cubic TiS2 (Fd-3m) was studied in r2SCAN, where its arithmetic mean of the Voigt and Reuss shear moduli equals 34.02 GPa, its modulus of elasticity (Hill average) equals 84.25 GPa, its elastic constant C11 equals 86.91 GPa, its elastic constant C12 equals 37.04 GPa, its elastic constant C44 equals 41.89 GPa and its Poisson's ratio ν_H in the Hill approximation equals 0.238. Within WC, MgZnO2 (P3m1) is found to have an arithmetic mean of the Voigt and Reuss shear moduli of 36.15 GPa, a modulus of elasticity (Hill average) of 99.30 GPa and an energy relative to the Pmn21 phase of -33.70 meV/atom. AsBaBiMn (I4/mmm) was studied in PBE, where its arithmetic mean of the Voigt and Reuss shear moduli equals 26.78 GPa, its modulus of elasticity (Hill average) equals 65.95 GPa, its highest spin moment of any atom equals 3.684 μ_B, its Poisson's ratio ν_H in the Hill approximation equals 0.231, its polycrystalline P-wave velocity equals 3.347 km/s and its polycrystalline transverse sound velocity equals 1.979 km/s. Bi₄Cr₃Ni (P3̄m1) was studied in SevenNet-l3i5 (machine-learned potential), where its arithmetic mean of the Voigt and Reuss shear moduli equals 18.89 GPa, its modulus of elasticity (Hill average) equals 51.28 GPa, its elastic constant C11 equals 75.43 GPa, its elastic constant C12 equals 48.89 GPa, its elastic constant C13 equals 51.69 GPa and its elastic constant C33 equals 84.40 GPa. Co₄GeTi (P6̄m2) was studied in MACE-MPA-0 (machine-learned potential), where its arithmetic mean of the Voigt and Reuss shear moduli equals 48.90 GPa, its modulus of elasticity (Hill average) equals 135.6 GPa, its elastic constant C11 equals 302.9 GPa, its elastic constant C12 equals 170.6 GPa, its elastic constant C13 equals 121.6 GPa and its elastic constant C33 equals 355.6 GPa. Ta3Ti2C5 (C2/m) was studied in PET-OMat-S (machine-learned potential), where its arithmetic mean of the Voigt and Reuss shear moduli equals 183.1 GPa, its modulus of elasticity (Hill average) equals 452.9 GPa, its Poisson's ratio ν_H in the Hill approximation equals 0.237, its polycrystalline P-wave velocity equals 7.046 km/s, its polycrystalline transverse sound velocity equals 4.139 km/s and its elastic-constant Debye temperature T_D equals 616.9 K. Within LDA, HgZnSe2 (P63mc) is found to have an arithmetic mean of the Voigt and Reuss shear moduli of 20.45 GPa, a modulus of elasticity (Hill average) of 55.27 GPa, an elastic constant C11 of 86.24 GPa, an elastic constant C12 of 49.53 GPa, an elastic constant C13 of 44.34 GPa and an elastic constant C33 of 110.9 GPa. Within SevenNet-0 (machine-learned potential), Sr2ZrNbO6 (P4/mmm) is found to have an arithmetic mean of the Voigt and Reuss shear moduli of 69.04 GPa, a modulus of elasticity (Hill average) of 180.7 GPa, an elastic constant C11 of 245.1 GPa, an elastic constant C12 of 142.7 GPa, an elastic constant C13 of 83.62 GPa and an elastic constant C33 of 303.8 GPa. Ge₃Hf₃N₈ (Pm) was studied in MACE-MPA-0 (machine-learned potential), where its arithmetic mean of the Voigt and Reuss shear moduli equals 38.25 GPa, its modulus of elasticity (Hill average) equals 100.0 GPa, its Poisson's ratio ν_H in the Hill approximation equals 0.308, its polycrystalline P-wave velocity equals 4.389 km/s, its polycrystalline transverse sound velocity equals 2.312 km/s and its elastic-constant Debye temperature T_D equals 316.8 K. Within r²SCAN+D3(BJ), AlCu₂InO₄ (P3̄m1) is found to have an arithmetic mean of the Voigt and Reuss shear moduli of 52.44 GPa, a modulus of elasticity (Hill average) of 141.9 GPa, an elastic constant C11 of 216.6 GPa, an elastic constant C12 of 92.47 GPa and an elastic constant C13 of 112.8 GPa. Within EAM (force field), Co₃Fe₂Pt (Cmmm) is found to have an arithmetic mean of the Voigt and Reuss shear moduli of 77.82 GPa, a modulus of elasticity (Hill average) of 209.4 GPa, a Poisson's ratio ν_H in the Hill approximation of 0.345, a polycrystalline P-wave velocity of 5.306 km/s, a polycrystalline transverse sound velocity of 2.579 km/s and an elastic-constant Debye temperature T_D of 382.9 K. Experimentally, InP (F-43m) has a shear modulus of 34.3 GPa (isotropic average of measured elastic constants). Experimentally, InP (zincblende, F-43m) has a Young's modulus of 93.8 GPa (isotropic polycrystal average). Within PET-OMAD-S (machine-learned potential), WZ InP is found to have an arithmetic mean of the Voigt and Reuss shear moduli of 29.91 GPa, a modulus of elasticity (Hill average) of 77.56 GPa, an elastic constant C11 of 106.1 GPa, an elastic constant C12 of 48.19 GPa, an elastic constant C13 of 36.11 GPa and an elastic constant C33 of 119.3 GPa.